Simulation summary

With PET-OMat-S (machine-learned potential), we obtain for PbSnSSe in R3m, rhombohedral an incompressibility of 37 GPa. With GFN1-xTB (tight binding), we obtain for zinc blende boron phosphide an incompressibility of 163 GPa. Experimentally, it has a bulk modulus of 172 GPa. Calculations on MoSnSi in P3212 with MACE-MPA-0 (machine-learned potential) yield an incompressibility of 182 GPa. With EAM (force field), we obtain for PdFe3 in Fm-3m, cubic an incompressibility of 183 GPa.